## WC-type MoP
PET-OMAD-S (machine-learned potential) results
bulk modulus: 218 GPa
expt.: bulk modulus = 213 GPa (WC-type hexagonal, powder, 300 K, high-pressure synchrotron XRD)

## 2H-InCuO₂ (P6₃/mmc)
revPBE results
remark: doubtful: the gap is so narrow that the bands may be crossed or inverted
calculated band gap: 0.10 eV

## VInBa₂O₆ (Fm3̄m)
HSEsol results
calculated smallest direct gap: 3.115 eV

## RhRu3 (P-6m2)
MACE-MPA-0 (machine-learned potential) results
volume: 13.9 Å³ per atom